formula, space group, case, method, ionization energy [eV], lab value
ordered Mg₀.₅Zn₀.₅Cl₂, -, 2D sheet, HSE03, 8.71, -
(11-20)-oriented trigonal GaAlNP surface, P3m1, 7.0 Å film, DFT-HSE06, 5.70, -
(11-20)-oriented rhombohedral HgZn₄Se₃Te₂ surface, R3m, 8.3 Å film, DFT-HSE06, 5.77, -
Sn3Se2S2O2, -, sheet, DFT-PBEsol, 6.28, -
(11-20)-oriented trigonal ordered In₀.₅Al₀.₅N surface, P3m1, 5.0 Å film, DFT-PBEsol, 5.21, -
(100)-oriented orthorhombic ordered CdS₀.₈Se₀.₂ surface, Imm2, 4.2 Å film, DFT-r2SCAN, 6.12, -
ordered Sb₂S₁.₅Te₁.₅, -, 2D sheet, optB88-vdW, 5.60, -
(010)-oriented monoclinic AlInGa₄As₆ surface, Cm, 18.2 Å film, HSE06@PBE, 5.32, -
(001)-oriented monoclinic ordered Si₀.₅Ge₀.₅ surface, C2/c, "13.9 Å film, hydrogen-capped", DFT-PBEsol, 4.71, -
ordered Ge₀.₅Si₀.₅P, -, 2D sheet, PBE0@PBE, 6.49, -
(010)-oriented orthorhombic ordered Sn₀.₅Ge₀.₅O₂ surface, Cmmm, 13.1 Å film, DFT-PBE, 7.64, -
(11-20)-oriented 3R-YCuO₂ surface, -, 7.0 Å film, DFT-HSE06, 4.83, -
(100)-oriented tetragonal Ga₂AlP₂Sb surface, I-4m2, 4.1 Å film, DFT-PBEsol, 4.78, -
CdI2-type SnSe₂, -, "2D sheet, 1 layer", PBEsol+D3(BJ), 6.04, -
Cs2TiBrICl4, I4mm, "(100) surface, 11.1 Å film", B3LYP, 6.93, -
(001)-oriented B1 ZnO surface, -, 12.8 Å film, PBEsol+D3(BJ), 4.86, ZnO (P63mc): ionisation energy 7.82 eV (photoemission threshold)
(110)-oriented orthorhombic Si₂CGe surface, Pmn2₁, 12.7 Å film, vdW-DF-C09, 4.68, -
(100)-oriented orthorhombic ordered Zr₀.₅Ti₀.₅O₂ surface, Pmn2₁, 5.8 Å film, DFT-r2SCAN, 7.88, -
3C-SiC, F-43m, "(110) surface, 7.7 Å film, hydrogen-capped", DFT-PBE, 5.11, -
12R-PbI2, R-3m, "sheet, 2 layers", LAK, 6.50, -
(100)-oriented gamma-TaNO surface, -, 12.4 Å film, PW91, 6.93, -
(11-20)-oriented trigonal ordered Mg₀.₅Hg₀.₅Se surface, P3m1, 8.5 Å film, WC, 5.98, -
Zn2SSe, P63mc, "(10-10) surface, 10.3 Å film", DFT-r2SCAN, 5.85, -
rutile (TiO₂), -, "(110) face, 6.5 Å film", r2SCANh, 8.39, ionisation energy 8.2 eV ((110) face)